Calculated properties

DFT-PBEsol predicts that Ta2O5 [I4/mmm] has a mean atomic volume of 18.9 Å³ per atom. Measurements on Ta2O5 (Pmmm) find a volume of 12.73 Å³/atom (diffraction).